Computed values

According to B1WC, alpha-stannous sulfide (-1.2% biaxial strain parallel to (010)) has a computed smallest direct gap of 1.758 eV. Measurements on unstrained SnS (alpha-SnS, orthorhombic Pnma) find a smallest direct gap of 1.3 eV (single crystal, 300 K, spectroscopic ellipsometry).

According to PBEsol, KAgCdSeS (P-1) (remark: without LO-TO splitting) has a highest zone-center phonon frequency of 344 cm⁻¹.

At the r2SCAN level, YSc3Al4Pb4 (Cm) (on the lattice of YSc3Al4Ge4) shows a mean distance to the nearest neighbour of 2.766 Å and a mean distance from the Pb site to its 9 nearest neighbours of 2.831 Å.

According to SevenNet-l3i5 (machine-learned potential), ordered TiSnTe1.5S0.5Se2 (P1) has a volume of 36.1 Å³ per atom.

At the HSE06 level, zinc-blende CdS (F-43m) shows a computed band gap of 1.89 eV. Experimentally, it has a band gap of 2.4 eV (zincblende, 300 K, direct).

At the WC level, TaRhNiCu (I-4m2) shows a formation energy of -0.35 eV per atom.

According to HSE06+D3(BJ), Sb4O2S2TeSe (Cm) (+2% uniaxial deformation along [010], cell otherwise fixed) has a computed smallest direct gap of 1.419 eV.

According to PBEsol, ordered PbS0.2Se0.4Te0.4 (R3m) has a formation energy of -0.47 eV per atom.

According to PET-OMat-S (machine-learned potential), TiRuAl2 (Fm-3m) (remark: without LO-TO splitting) has a highest zone-center phonon frequency of 334 cm⁻¹.

At the rev-vdW-DF2 level, LaYBi2 (R-3m) (+1% biaxial strain parallel to (10-10)) shows a computed band gap of 0.00 eV.

At the PET-OMat-S+D3(BJ) (machine-learned potential) level, CdGa4As4Se (R3m) (remark: without LO-TO splitting) shows a highest zone-center phonon frequency of 267 cm⁻¹.

At the WC level, Cs2AuCl (Cmcm) (remark: doubtful: it includes the strain energy of another functional's geometry) shows a formation energy of -1.11 eV per atom.

At the r2SCAN level, Pd2PtSn (P4/mmm) (-4.5% biaxial strain in the (001) plane) shows a lowest optical phonon at the zone centre (negative if imaginary) of 76.20 cm⁻¹.

At the optPBE-vdW level, Sr3NF3 (Pm-3m) (remark: without LO-TO splitting) shows a highest zone-center phonon frequency of 285 cm⁻¹.

According to mTASK, ordered Mg0.5Cd0.25Zn0.25Te (I-4) has a mean electron effective mass of 0.26 electron masses.

At the optB88-vdW level, ZrIrZnIn (F-43m) (uniaxial [110] strain of +2%) shows a volume of 17.9 Å³ per atom.